## AsP₃Rh₇ (space group P4/nmm, no. 129)
DFT (r2SCAN) results
elongation ratio of the Wulff shape: 1
flatness of the minimum-surface-energy crystal shape: 15.86
Wulff area fraction of the main facet family: 89 %
surface energy weighted by Wulff facet area fractions: 0.27 J m⁻²
sphericity of the Wulff shape: 0.34

## MAB phase AlB₂Mo₂ (space group Cmmm, no. 65)
DFT (r2SCAN) results
density ρ: 7.23 g/cm3
cohesive energy (E_coh): 5.91 eV/atom
electronic DOS g(EF): 0.372 per eV per atom

## O₈Ta₂Zn₃ (space group C2/c, no. 15)
DFT (r2SCAN) results
r2SCAN electronic dielectric constant: 4.15

## Rh₂WZn (space group Fm3̄m, no. 225)
DFT (r2SCAN) results
calculated energy gap: 0.00 eV

## F₆S(011̄1) (space group P3̄m1, no. 164)
r2SCAN+rVV10 results
surface energy: 0.10 J m⁻²

## BiClHfS₃ (space group Pnma, no. 62)
r2SCAN+rVV10 results
ΔHf: -1.26 eV/atom

## palmierite-type O₈Sr₃V₂(101̄1)
band alignment (HSE06, as a correction to r2SCAN) results
remark: about 1.9 eV less on a face of like energy; the crystal distorts in a learned potential
ΔEc relative to GaN (HSE06): 2.49 eV

## Ag₃Al₅S₉ (space group P1, no. 1), P-for-S substitution (P_S)
r2SCAN, against HSE06's band edges results
EA − EV: 0.49 eV
deepest defect transition level, from the nearer of the VBM and CBM: 0.49 eV

## Ge₂S₈Sr₉ (space group P2, no. 3)
DFT (r2SCAN) results
calculated energy gap: 1.36 eV

## Be₃Te₄Zn (space group P4̄3m, no. 215), interstitial H (Hᵢ)
r2SCAN, against HSE06's band edges results
EC − ED: 1.94 eV
deepest defect transition level, from the nearer of the VBM and CBM: 0.78 eV
EA − EV: 0.78 eV
formation energy of interstitial H⁺ with the Fermi level at the valence band maximum: 1.48 eV

## O₄SZn (space group Cmcm, no. 63)
hybrid DFT (HSE06) results
mean atomic volume: 11.4 Å^3/atom
measured: O4SZn (Pnma): volume = 11.48 Å³/atom (diffraction)

## BaY6ThON7 (space group P4/mmm)
r2SCAN+rVV10 results
mean atomic volume: 15.8 Å^3/atom

## BeCdGe₂P₄(100) (space group I4̄, no. 82)
DFT (r2SCAN) results
ΔE_ads of undissociated H₂ at the r²SCAN level: -0.07 eV

## RhSe₃Y₄ (space group Cmcm, no. 63)
DFT (r2SCAN) results
net spin moment: 0.00 Bohr magnetons per atom

## Re₂Zr (space group R3̄m, no. 166)
DFT (r2SCAN) results
mean atomic volume: 17.4 Å^3/atom

## BaCdSiTe₄ (space group Ama2, no. 40)
hybrid DFT (HSE06) results
calculated minimum vertical gap between the valence and conduction bands: 2.02 eV
calculated Eg (with SOC): 1.50 eV

## CsN₂Sb (space group Pbca, no. 61)
r2SCAN+rVV10 results
density ρ: 5.84 g/cm3
energy relative to competing phases: 442 meV/atom
cohesive energy (E_coh): 3.18 eV/atom

## AsBr₃ClS₄Sb₃(102) (space group P1, no. 1)
r2SCAN+rVV10 results
surface energy: 0.24 J m⁻²

## H₈Si₉C₄O₁₅F₆ (space group P1, no. 1)
hybrid DFT (HSE06) results
calculated minimum vertical gap between the valence and conduction bands: 5.56 eV

## CuAu-ordered InGaP2 (space group P-4m2)
r2SCAN+rVV10 results
mean atomic volume: 22.7 Å^3/atom

## ordered In₁.₇₅Ga₀.₂₅O₃ (space group C2/c, no. 15)
DFT (r2SCAN) results
ΔHf: -1.86 eV/atom

## Re₂Ti(001) (space group I4/mmm, no. 139)
DFT (r2SCAN) results
surface energy: 3.55 J m⁻²

## As₃Ga₂InTeZn (space group Pmn2₁, no. 31)
r2SCAN+rVV10 results
mean atomic volume: 25.2 Å^3/atom

## SrY2Ga2O5S2 (space group I4/mmm)
r2SCAN+rVV10 results
mean atomic volume: 13.7 Å^3/atom

## RaS₄W (space group I4₁/acd, no. 142), neutral W vacancy (V_W)
DFT (r2SCAN) results
change in total supercell magnetisation on introducing a vacancy: 0.00 μ_B

## GeRh (space group P2₁/c, no. 14)
DFT (r2SCAN) results
incompressibility: 174 GPa

## FeGaN₂ (space group I4̄2d, no. 122), neutral Ga vacancy (V_Ga), in the gallium-rich limit
DFT (r2SCAN) results
formation enthalpy: 5.83 eV

## In₂IrO₆ (space group P4₂/mnm, no. 136)
r2SCAN+rVV10 results
elastic shear modulus: 52 GPa
modulus of elasticity in tension: 143 GPa

## ZnAlAsS (space group R3m)
r2SCANh results
ΔHf: -0.84 eV/atom

## ordered NiGe₀.₂₅Si₀.₇₅(011) (space group Pm, no. 6), slab: large
BEEF-vdW, on RPBE's structures results
Cl adsorption energy (BEEF-vdW): -1.46 eV
BEEF-vdW adsorption energy of OH: -1.30 eV
chlorine adsorption energy minus OH adsorption energy calculated with the BEEF-vdW functional: -0.16 eV

## GeSi11C12 (space group Pmc21)
r2SCAN+rVV10 results
ΔHf: -0.26 eV/atom

## BaLaSbS2 (space group P4/nmm), (001) surface
r2SCAN+rVV10 results
E_vac − EF: 1.79 eV